According to AM05, AgPd2Mg [P4/mmm] has a Debye temperature from elastic wave velocities of 292.3 K.
According to DFT (r2SCAN), LiPt3Sr2As4 [P-4m2] has a cell volume per atom of 20.0 A^3/atom.
At the DFT (r2SCAN) level, RhTi [P4/mmm] (biaxial ε∥ = +1%, (001) plane) shows a N(E) within ~0.2 eV of EF of 1.211 states/eV per atom, a Fermi velocity averaged over the Fermi surface of 3.601 10⁵ m/s and a mean biaxial stress (tension positive) of 1.743 GPa.
At the MN12-SX level, CuAgCs2Br6 [I4/mmm] (biaxial ε∥ = +1%, (001) plane) shows a calculated E_gap of 0.51 eV.
According to DFT (r2SCAN), YKSe2 [R-3m] has a calculated direct gap Eg,dir of 3.179 eV.
At the EV93 level, Rh2FeGe [Fm-3m] shows a N(E) within ~0.2 eV of EF of 1.133 states/eV per atom, a Fermi velocity averaged over the Fermi surface of 2.075 10⁵ m/s, a spin polarization P close to the Fermi level of -67.67 % and a highest spin moment of any atom of 3.071 Bohr magnetons.
At the hybrid DFT (HSE06) level, CeNF [R-3m] (lattice fixed to that of ThNF) shows an average nearest-neighbor distance of 2.287 Å and an average of the 8 shortest interatomic distances from the Ce site of 2.489 Å.
At the r²SCAN+D3(BJ) level, C6H4ClNO [P21] shows a heat of formation of -0.01 eV per atom.
At the DFT (r2SCAN) level, Al4ZnY [F-43m] shows a cell volume per atom of 19.0 A^3/atom.
At the r²SCAN+D3(BJ) level, ReW2SSe5 [Cm] (biaxial ε∥ = +3%, (001) plane) shows a maximum first-shell bond length around rhenium of 2.548 Å and a (001) out-of-plane strain of -1.944 %.
According to hybrid DFT (HSE06), TaLaSr2O6 [R-3] has a bulk modulus B of 131 GPa.
At the hybrid DFT (HSE06) level, Ba3In2As2P2 [Cm] (-0.75% biaxial strain in the (001) plane) shows a maximum first-shell bond length around barium of 3.793 Å and a (001) out-of-plane strain of 0.101 %.
According to DFT (r2SCAN), NbCu3O4 [I-42m] has a heat of formation of -1.35 eV per atom.
At the r²SCAN-L level, RhIrBaO6 [P-31c] (remark: doubtful: it includes the strain energy of another functional's geometry) shows a ΔE vs. P312 order of -0.290 meV atom⁻¹.
At the DFT (LDA) level, AlZnSbSe [R3m] shows a calculated E_gap of 0.00 eV.
According to rVV10, Ga3AlS4Br4 [Cm] has a calculated E_gap of 1.80 eV.
As measured, PbBr2 (Pnma) has a volume of 30.34 Å³/atom (diffraction). At the WC level, orthorhombic plumbous bromide shows a cell volume per atom of 29.6 A^3/atom.
According to DFT (r2SCAN), CoPb2PO6 [Fm-3m] has a spin polarization P close to the Fermi level of -94.33 % and a highest spin moment of any atom of 2.883 Bohr magnetons.
At the LAK level, Ni2RhCr [F222] (biaxial ε∥ = +2.4%, (001) plane) shows a N(E) within ~0.4 eV of EF of 0.972 states/eV per atom, a spin polarization P close to the Fermi level of -28.64 % and a highest spin moment of any atom of 3.110 Bohr magnetons.
At the PET-OMat-S (machine-learned potential) level, Ni3Co3Ru [R3m] shows a heat of formation of 0.09 eV per atom.
At the DFT (r2SCAN) level, AlCo3W2 [P4/mmm] shows a heat of formation of -0.07 eV per atom.
According to MACE-MPA-0 (machine-learned potential), Fe2AgAl3 [P4/mmm] has a minimum optical phonon frequency ω_min at the Γ point (imaginary modes negative) of 77.24 1/cm.
At the PBEsol+DMFT level, L12 Pt3V shows a largest paramagnetic-state d-shell local moment at long times of 1.316 Bohr magnetons, a maximum instantaneous local moment of a d shell of 2.198 Bohr magnetons and a quasi-particle mass in units of the bare band mass of 2.052.
According to DFT (r2SCAN), AlTlHg2Cl4 [Cm] has a heat of formation of -1.19 eV per atom.